Task: estimate the rVV10 result for Ta₂Se (space group P4/nmm).
Answer: lowest optical phonon frequency at Γ (imaginary shown as negative) 43.44 cm⁻¹

Task: estimate the HISS result for MoFe₃Si₂ (space group P4/mmm).
Answer: bulk modulus 320 GPa

Task: estimate the DFT-HSE06 result for Mg₂CdO₃ (space group P4₂/mmc).
Answer: cell volume per atom 16.4 Å^3/atom

Q: What does DFT-HSE06 give for Cs2PbI4 (space group C2/m)?
A: The theoretical lowest direct band-gap energy E_dir is 3.359 eV.

Q: What does PET-OMAD-S (machine-learned potential) give for AlNbPt2 (space group P4/mmm)?
A: The E_form is -0.82 eV per atom.

Q: What does DFT-PBEsol give for TaW2 (space group Cmcm)?
A: The lowest optical phonon frequency at Γ (imaginary shown as negative) is 122.0 cm⁻¹.

Task: estimate the DFT-PBEsol result for Lu₂AlSi₂ (space group Immm) (lattice fixed to that of Hf₂AlSi₂).
Answer: EPC constant λ 0.280 and electron mean free path (EMFP) at 300 K 9.955 nm

Task: estimate the DFT-HSE06 result for TaW6 (space group R-3m) (remark: without LO-TO splitting).
Answer: highest Γ-point phonon frequency 206 cm⁻¹

Q: What does SevenNet-l3i5 (machine-learned potential) give for CeSnO₄ (space group P4/mmm)?
A: The lowest optical phonon frequency at Γ (imaginary shown as negative) is -165.8 cm⁻¹.

Task: estimate the DFT-HSE06 result for Ge₇Sb (space group R3m).
Answer: cell volume per atom 20.4 Å^3/atom

Task: estimate the DFT-HSE06 result for Lu₂RuNi₃ (space group R-3m) (biaxial ε∥ = -1.2%, (10-10) plane).
Answer: N(E) within ~0.2 eV of EF 0.679 states/eV per atom, energy relative to the unstrained structure 2.550 meV/atom and average in-plane stress (σxx + σyy)/2 (tensile > 0) -2.477 GPa

Task: estimate the DFT-PBEsol result for aluminium (space group P6/mmm).
Answer: N(E) within ~0.2 eV of EF 0.420 states/eV per atom and mean magnitude of the group velocity on the Fermi surface 14.55 10⁵ m/s

Task: estimate the DFT-HSE06 result for InGaS2 (space group P21/m) (+0.8% biaxial strain in the (010) plane).
Answer: cell volume per atom 29.6 Å^3/atom

Task: estimate the DFT-HSE06 result for Cs₂LiAuF₆ (space group I4/mmm).
Answer: theoretical lowest direct band-gap energy E_dir 3.884 eV

Task: estimate the OFR2 result for TiMoN₂ (space group Pmmn) (remark: doubtful: it includes the strain energy of another functional's geometry).
Answer: E_form -1.28 eV per atom

Q: What does r2SCAN+D4 give for MgCd3S2TeSe (space group Cm)?
A: The εs is 8.9.

Q: What does DFT-r2SCAN give for NaLiTe (space group P4/nmm)?
A: The electron effective mass is 0.46 m₀.

Q: What does MACE-MPA-0 (machine-learned potential) give for BaY2O4 (space group Cmcm) (on the lattice of BaLa2O4)?
A: The lowest optical phonon frequency at Γ (imaginary shown as negative) is -150.5 cm⁻¹.

Task: estimate the BEEF-vdW result for ordered PtSe₀.₇₅S₁.₂₅ (space group Pm) (remark: doubtful: it relaxed to a cell whose proportions differ from the given one's by over 8%).
Answer: harmonic mean of the directional hole effective masses 1.762 m₀, Voigt–Reuss–Hill shear modulus 15.71 GPa, Young's modulus (Voigt–Reuss–Hill average) 39.34 GPa, highest Γ-point phonon frequency of the simulation cell 315.8 cm⁻¹, mixing energy relative to PtS₂ and PtSe₂ in the R-3m structure 5.953 meV/atom and Poisson's ratio from the Hill-averaged bulk and shear moduli 0.252

Task: estimate the DFT-PBEsol result for Cu₃O (space group P-31m) (12 GPa).
Answer: lowest optical phonon frequency at Γ (imaginary shown as negative) 108.8 cm⁻¹

Task: estimate the r2SCAN+D3(BJ) result for zinc(II) sulfide (space group P6₃mc).
Answer: cell volume per atom 19.3 Å^3/atom
Experimentally, it has a volume of 19.78 Å³/atom (16-layer polytype, diffraction).

Task: estimate the SCAN0 result for ScInS₂ (space group R-3m) (biaxial ε∥ = -1%, (0001) plane).
Answer: theoretical lowest direct band-gap energy E_dir 3.249 eV

Q: What does SevenNet-l3i5 (machine-learned potential) give for IrAlO₄ (space group Cmmm) (remark: without LO-TO splitting)?
A: The highest Γ-point phonon frequency is 779 cm⁻¹.

Task: estimate the HSEsol result for NbHfAl (space group Imma).
Answer: N(E) within ~0.2 eV of EF 0.628 states/eV per atom

Task: estimate the DFT (LDA) result for ordered Ge₀.₅Si₁.₅C₃ (space group Cm) (5 GPa).
Answer: cell volume per atom 9.3 Å^3/atom

Q: What does DFT-r2SCAN give for Zn₃Ta₂O₈ (space group Cmce)?
A: The highest Γ-point phonon frequency of the simulation cell is 871.6 cm⁻¹.

Task: estimate the DFT (LDA) result for RbBrF2 (space group P63/mmc) (remark: without LO-TO splitting).
Answer: highest Γ-point phonon frequency 528 cm⁻¹

Q: What does optB88-vdW give for Ca₅MgTe₆ (space group P31m) (remark: doubtful: it includes the strain energy of another functional's geometry)?
A: The E_form is -1.50 eV per atom.

Q: What does GAM give for zinc-blende beryllium sulphide (space group F-43m) (biaxial ε∥ = -2%, (111) plane)?
A: The energy relative to the unstrained structure is 8.809 meV/atom and the average in-plane stress (σxx + σyy)/2 (tensile > 0) is -4.622 GPa.

Q: What does r2SCAN+rVV10 give for Hf₂PdN (space group R3m)?
A: The N(E) within ~0.2 eV of EF is 0.584 states/eV per atom and the mean magnitude of the group velocity on the Fermi surface is 3.063 10⁵ m/s.

Q: What does r2SCAN+rVV10 give for ZrCo₂Sn (space group I4/mmm)?
A: The magnetic moment is 0.50 μB/atom.
In experiments on ZrCo2Sn (Fm-3m), the saturation moment per atom is 0.45 μB (polycrystal, SQUID magnetometry).

Task: estimate the PET-OMAD-S (machine-learned potential) result for Ti₃NbC₂N₂ (space group P4mm).
Answer: lowest optical phonon frequency at Γ (imaginary shown as negative) 162.7 cm⁻¹